compound; symmetry; system; functional; remark; computed VBM–CBM gap [eV]; experimental value
NbFePb2O6; Fm-3m; ε_[110] = +1.6%, uniaxial; HSE; not the ground state; 2.5; unstrained PbFe0.5Nb0.5O3 (perovskite, Cm): band gap 2.67 eV (ceramic)
TaGe; P2_13; -; HSE; -; 0.0; -